Simulation summary

HSEsol run on strontium pyroantimonate weberite finished: computed max. energy gap near EF = 3.175 eV, computed occupied-unoccupied gap = 3.175 eV [experiment: band gap 4.0 eV (weberite)]
HSE06 run on ordered ZnS₀.₅Se₀.₂₅Te₀.₂₅ (Pmm2, no. 25) finished: computed max. energy gap near EF = 1.975 eV, computed occupied-unoccupied gap = 1.975 eV
PBEsol run on SrPb3S4 (Cmmm), P substituting for S (next to 5 Pb and 1 Sr), 1 in 16 finished: computed max. energy gap near EF = 0.515 eV, computed occupied-unoccupied gap = 0.000 eV
GW (G₀W₀@r²SCAN) run on zinc telluride (P6₄22, no. 181) finished: computed max. energy gap near EF = 1.437 eV, computed occupied-unoccupied gap = 1.437 eV [experiment: ZnTe (F-43m): band gap 2.26 eV (298 K)]
TM run on ordered In₀.₁₂₅Ga₀.₂₅Al₀.₆₂₅N (Pmm2, no. 25) finished: computed max. energy gap near EF = 2.147 eV, computed occupied-unoccupied gap = 2.147 eV
HSE06 run on CaCu2SiS4 (I-42m), neutral Ar interstitial, 32-atom cell finished: computed max. energy gap near EF = 2.721 eV, computed occupied-unoccupied gap = 2.721 eV
DD-r²SCANH run on ilmenite-type CuVO₃ (R3̄, no. 148), Sb_V, 1 in 8 finished: computed max. energy gap near EF = 0.819 eV, computed occupied-unoccupied gap = 0.819 eV
DD-RSH-CAM run on Ag2ZnSiS4 (Pc), Ge substituting for Si, 1 in 4 finished: computed max. energy gap near EF = 3.321 eV, computed occupied-unoccupied gap = 3.321 eV [experiment: undoped Ag2ZnSiS4 (Pc): optical gap 3.28 eV]
HSE06 run on Pb₂SO₄F₂ (C2/c, no. 15), Cl_F, 1 in 8 finished: computed max. energy gap near EF = 5.000 eV, computed occupied-unoccupied gap = 5.000 eV
HSE06+D3(BJ) run on CaSb₂F₁₂ (C2, no. 5), neutral Oᵢ, 45-atom cell finished: computed max. energy gap near EF = 5.727 eV, computed occupied-unoccupied gap = 5.727 eV
mBJ run on rock-salt zinc oxide, neutral V_Zn, 32-atom cell finished: computed max. energy gap near EF = 2.732 eV, computed occupied-unoccupied gap = 0.000 eV [experiment: undoped ZnO (phase not stated): band gap 3.35 eV (bulk, listed as optical band gap)]
LDA run on NaInSeTe (Cc, no. 9), Bi_Te, 1 in 8 finished: computed max. energy gap near EF = 0.496 eV, computed occupied-unoccupied gap = 0.166 eV
PBE0 run on monoclinic sodium hexafluoroaluminate, Ga_Al, 1 in 4 finished: computed max. energy gap near EF = 9.665 eV, computed occupied-unoccupied gap = 9.665 eV
DD-r²SCANH run on LaH2I (P-3m1), Y substituting for La, 25% Y finished: computed max. energy gap near EF = 3.180 eV, computed occupied-unoccupied gap = 3.180 eV
LDA run on chalcopyrite copper aluminum ditelluride finished: computed max. energy gap near EF = 1.049 eV, computed occupied-unoccupied gap = 1.049 eV [experiment: band gap 2.06 eV]
PBEsol run on ordered Ga₀.₃₇₅Al₀.₆₂₅P₀.₆₂₅As₀.₃₇₅ (Cm, no. 8), neutral V_Ga (site 3 of 3), 32-atom cell finished: computed max. energy gap near EF = 0.894 eV, computed occupied-unoccupied gap = 0.000 eV
optB88-vdW run on In4SnO8 (C2/m) finished: computed max. energy gap near EF = 0.889 eV, computed occupied-unoccupied gap = 0.889 eV
HISS run on karrooite (MgTi2O5) (Cmcm), W substituting for Mg, 1 in 6 finished: computed max. energy gap near EF = 3.051 eV, computed occupied-unoccupied gap = 1.086 eV, cell spin magnetic moment = 4 μ_B [experiment: undoped MgTi2O5 (Cmcm): band gap 3.6 eV (298 K)]
DD-RSH-CAM run on Ca₃STe₂ (P6₃/mmc, no. 194), neutral Te_S, 36-atom cell finished: computed max. energy gap near EF = 2.866 eV, computed occupied-unoccupied gap = 2.866 eV
HSE06 run on ordered MgS₀.₅Se₀.₅ (I4̄2d, no. 122), I_S, 25% I finished: computed max. energy gap near EF = 2.340 eV, computed occupied-unoccupied gap = 0.299 eV, cell spin magnetic moment = 1 μ_B, highest spin magnetic moment among all atomic sites = 0.055 μ_B
TASK run on Sr2SnO2S2 (C2/m), Br substituting for S, 1 in 8 finished: computed max. energy gap near EF = 3.215 eV, computed occupied-unoccupied gap = 0.000 eV
TM run on Lu₂TiO₅ (C2/c, no. 15) finished: computed max. energy gap near EF = 3.029 eV, computed occupied-unoccupied gap = 3.029 eV
HSE06+D3(BJ) run on ordered BiSbSe₀.₅Te₂.₅ (C2/m, no. 12), neutral Fᵢ, 30-atom cell finished: computed max. energy gap near EF = 0.472 eV, computed occupied-unoccupied gap = 0.000 eV
r²SCAN run on AgAlO2 (P63/mmc), Ga substituting for Al, 1 in 8 finished: computed max. energy gap near EF = 1.804 eV, computed occupied-unoccupied gap = 1.804 eV [experiment: undoped AgAlO2 (Pna21): band gap 2.95 eV (powder)]
r²SCANh run on Ba₃LaRu₂O₉ (P6₃/mmc, no. 194), Re_Ru, 1 in 4 finished: computed max. energy gap near EF = 0.656 eV, computed occupied-unoccupied gap = 0.000 eV, cell spin magnetic moment = 5 μ_B, highest spin magnetic moment among all atomic sites = 1.399 μ_B
PBEsol run on AuGa₅Te₈ (P4̄2m, no. 111) finished: computed max. energy gap near EF = 0.211 eV, computed occupied-unoccupied gap = 0.211 eV
OFR2 run on ZnIr₂Te₄ (I4₁/amd, no. 141) finished: computed max. energy gap near EF = 0.521 eV, computed occupied-unoccupied gap = 0.521 eV
HSE06 run on Ag₂MnSnS₄ (I4̄, no. 82), Pb_Sn, 1 in 4 finished: computed max. energy gap near EF = 1.424 eV, computed occupied-unoccupied gap = 1.424 eV, cell spin magnetic moment = 0.000 μ_B, highest spin magnetic moment among all atomic sites = 4.456 μ_B [experiment: undoped Ag2MnSnS4 (monoclinic): band gap 2.0 eV]
HSE06 run on Cd₄Zn₃S₅Te₂ (R3m, no. 160), neutral V_S (site 1 of 5), 42-atom cell finished: computed max. energy gap near EF = 0.437 eV, computed occupied-unoccupied gap = 0.437 eV
M05-2X run on Hf₃PtSe₈ (P3̄m1, no. 164) finished: computed max. energy gap near EF = 2.981 eV, computed occupied-unoccupied gap = 2.981 eV
HSE06 run on ferroelectric KDP (potassium dihydrogen phosphate) finished: computed max. energy gap near EF = 7.254 eV, computed occupied-unoccupied gap = 7.254 eV [experiment: KH2PO4 (tetragonal paraelectric, I-42d): band gap 7.6 eV]
BLYP run on CdHgZnS₃ (P2₁, no. 4) finished: computed max. energy gap near EF = 0.955 eV, computed occupied-unoccupied gap = 0.955 eV